Simulation summary

The (110) surface of FePt5Ga2 in Cmmm was studied in DFT (r2SCAN), where its surface energy equals 1.66 J/m2.
BaAu2S2 in I41/amd was studied in hybrid DFT (HSE06), where its theoretical band gap equals 2.56 eV. As measured, it has a band gap of 2.49 eV.
Within a thermal average over PBEsol's bands (fitted to HSE06's), dimagnesium tricarbide (Mg2C3) in C2/m is found to have a holes' conductivity mass on HSE06's bands of 1.168 mₑ.
TaW7 (112) in P4/mmm was studied in DFT (r2SCAN), where its surface energy equals 3.49 J/m2.